Simulation summary

zinc-blende BP by PET-OMAD-S (machine-learned potential) => shear modulus (Hill average) 133.5 GPa, Young's modulus (Hill average) 313.1 GPa, elastic constant C11 299.9 GPa, elastic constant C12 89.21 GPa, elastic constant C44 156.4 GPa, Poisson's ratio (Hill average) 0.173; vs measured: shear modulus = 136 GPa, Young's modulus = 324 GPa, C11 = 354 GPa (single crystal, picosecond interferometry at room temperature), C12 = 100 GPa (zincblende, 298 K, Brillouin scattering), C44 = 160 GPa (zincblende, 298 K, Brillouin scattering), Poisson's ratio = 0.19